DFT results

PBE0 predicts that Sr24Ca7ZnO32 in R3m has a volume of 16.4 Å³/atom.
r2SCAN+rVV10 predicts that CsY3Cu2Te6 in C2/m, monoclinic has a volume of 32.3 Å³/atom.
DFT (r2SCAN) gives Y15MnO16(O2)8 in Cm, monoclinic a volume of 12.7 Å³/atom.
r2SCAN+rVV10 gives BaSeO4 (barium selenate) in Pnma, orthorhombic a volume of 15.5 Å³/atom. Experiment gives BaSeO4 (Pnma) a volume of 15.63 Å³/atom (293 K, diffraction).